At the HSE06@PBE level, a nanosheet of platinum disulphide shows an electron affinity χ of 4.33 eV.

According to TPSS, Hf3TiNb2N6 in #12 (ε_[001] = +3%, uniaxial) has an electronic density of states near the Fermi level (within about 0.4 eV) of 0.360 states/eV per atom.

At the DFT (PBEsol) level, NiCu3 in #65 shows an electronic density of states near the Fermi level (within about 0.2 eV) of 0.512 states/eV per atom and an average Fermi velocity of 5.449 10⁵ m/s.

According to PET-OMat-S (machine-learned potential), Ag in Fm-3m (at 2 GPa) has a volume of 17.5 Å³/atom. Measurements on Ag (Fm-3m) at ambient pressure find a volume of 16.87 Å³/atom (diffraction).